Computed values

At the a learned potential, on a structure that the potential relaxed and DFT didn't level, tetragonal TiNbTe (P4/nmm) shows a volume of the MLFF-optimized structure without DFT optimization of 21.07 Å^3/atom, a formation energy from a machine-learning potential on its own relaxed structure without DFT relaxation of -0.494 eV per atom and an energy relative to competing phases from a machine-learning potential, on a geometry optimized with the potential but not with DFT of 75 meV per atom.
At the a learned potential, on a structure that the potential relaxed and DFT didn't level, hexagonal ZnV2N3 (P63mc) shows a volume of the MLFF-optimized structure without DFT optimization of 9.34 Å^3/atom, a formation energy from a machine-learning potential on its own relaxed structure without DFT relaxation of -0.628 eV per atom and an energy relative to competing phases from a machine-learning potential, on a geometry optimized with the potential but not with DFT of 179 meV per atom.
At the a learned potential, on a structure that the potential relaxed and DFT didn't level, Be2GeN (P63/mmc) shows a volume of the MLFF-optimized structure without DFT optimization of 9.86 Å^3/atom, a formation energy from a machine-learning potential on its own relaxed structure without DFT relaxation of -0.416 eV per atom and an energy relative to competing phases from a machine-learning potential, on a geometry optimized with the potential but not with DFT of 351 meV per atom.
At the a learned potential, on a structure that the potential relaxed and DFT didn't level, Na3B4C4 (P-6m2) shows a volume of the MLFF-optimized structure without DFT optimization of 10.15 Å^3/atom, a formation energy from a machine-learning potential on its own relaxed structure without DFT relaxation of -0.040 eV per atom and an energy relative to competing phases from a machine-learning potential, on a geometry optimized with the potential but not with DFT of 100 meV per atom.
At the a learned potential, on a structure that the potential relaxed and DFT didn't level, hexagonal selenium dioxide (SeO2) (P63) shows a volume of the MLFF-optimized structure without DFT optimization of 18.63 Å^3/atom, a formation energy from a machine-learning potential on its own relaxed structure without DFT relaxation of -0.700 eV per atom and an energy relative to competing phases from a machine-learning potential, on a geometry optimized with the potential but not with DFT of 96 meV per atom. As measured, SeO2 (P42/mbc) has a volume of 14.65 Å³/atom (173 K, diffraction) and a formation enthalpy of -225.35 kJ/mol, or -0.77853 eV/atom (298 K).
According to a learned potential, on a structure that the potential relaxed and DFT didn't, orthorhombic CuSbTeSe (Pnma) has a volume of the MLFF-optimized structure without DFT optimization of 25.77 Å^3/atom, a formation energy from a machine-learning potential on its own relaxed structure without DFT relaxation of -0.193 eV per atom and an energy relative to competing phases from a machine-learning potential, on a geometry optimized with the potential but not with DFT of 10 meV per atom.
According to a learned potential, on a structure that the potential relaxed and DFT didn't, orthorhombic ScNiBeB (Cmcm) has a volume of the MLFF-optimized structure without DFT optimization of 11.27 Å^3/atom, a formation energy from a machine-learning potential on its own relaxed structure without DFT relaxation of -0.423 eV per atom and an energy relative to competing phases from a machine-learning potential, on a geometry optimized with the potential but not with DFT of 183 meV per atom.
According to a learned potential, on a structure that the potential relaxed and DFT didn't, trigonal NaBaAsS3 (P-3) has a volume of the MLFF-optimized structure without DFT optimization of 25.79 Å^3/atom, a formation energy from a machine-learning potential on its own relaxed structure without DFT relaxation of -1.318 eV per atom and an energy relative to competing phases from a machine-learning potential, on a geometry optimized with the potential but not with DFT of 12 meV per atom.
At the a learned potential, on a structure that the potential relaxed and DFT didn't level, monoclinic VMo6N4 (C2/m) shows a volume of the MLFF-optimized structure without DFT optimization of 11.28 Å^3/atom, a formation energy from a machine-learning potential on its own relaxed structure without DFT relaxation of -0.407 eV per atom and an energy relative to competing phases from a machine-learning potential, on a geometry optimized with the potential but not with DFT of 61 meV per atom.
At the a learned potential, on a structure that the potential relaxed and DFT didn't level, tetragonal KNa2Au2 (P42/mnm) shows a volume of the MLFF-optimized structure without DFT optimization of 25.65 Å^3/atom, a formation energy from a machine-learning potential on its own relaxed structure without DFT relaxation of -0.120 eV per atom and an energy relative to competing phases from a machine-learning potential, on a geometry optimized with the potential but not with DFT of 56 meV per atom.
According to a learned potential, on a structure that the potential relaxed and DFT didn't, orthorhombic Rb2HfTaON3 (Pbca) has a volume of the MLFF-optimized structure without DFT optimization of 19.54 Å^3/atom, a formation energy from a machine-learning potential on its own relaxed structure without DFT relaxation of -1.458 eV per atom and an energy relative to competing phases from a machine-learning potential, on a geometry optimized with the potential but not with DFT of 64 meV per atom.
At the a learned potential, on a structure that the potential relaxed and DFT didn't level, rhombohedral Ti3B5C (R32) shows a volume of the MLFF-optimized structure without DFT optimization of 8.25 Å^3/atom, a formation energy from a machine-learning potential on its own relaxed structure without DFT relaxation of -0.885 eV per atom and an energy relative to competing phases from a machine-learning potential, on a geometry optimized with the potential but not with DFT of 91 meV per atom.
According to a learned potential, on a structure that the potential relaxed and DFT didn't, tetragonal ZrNb13N (P4/mmm) has a volume of the MLFF-optimized structure without DFT optimization of 17.18 Å^3/atom, a formation energy from a machine-learning potential on its own relaxed structure without DFT relaxation of -0.239 eV per atom and an energy relative to competing phases from a machine-learning potential, on a geometry optimized with the potential but not with DFT of 15 meV per atom.
At the a learned potential, on a structure that the potential relaxed and DFT didn't level, rhombohedral Sr4Mg2B3C9O15N9 (R3) shows a volume of the MLFF-optimized structure without DFT optimization of 10.38 Å^3/atom, a formation energy from a machine-learning potential on its own relaxed structure without DFT relaxation of -1.733 eV per atom and an energy relative to competing phases from a machine-learning potential, on a geometry optimized with the potential but not with DFT of 76 meV per atom.
At the a learned potential, on a structure that the potential relaxed and DFT didn't level, cubic Hf4Os7As6 (Im-3m) shows a volume of the MLFF-optimized structure without DFT optimization of 15.76 Å^3/atom, a formation energy from a machine-learning potential on its own relaxed structure without DFT relaxation of -0.445 eV per atom and an energy relative to competing phases from a machine-learning potential, on a geometry optimized with the potential but not with DFT of 163 meV per atom.
At the a learned potential, on a structure that the potential relaxed and DFT didn't level, orthorhombic Li2Pd5AgH7 (Pmmm) shows a volume of the MLFF-optimized structure without DFT optimization of 8.66 Å^3/atom, a formation energy from a machine-learning potential on its own relaxed structure without DFT relaxation of -0.177 eV per atom and an energy relative to competing phases from a machine-learning potential, on a geometry optimized with the potential but not with DFT of 51 meV per atom.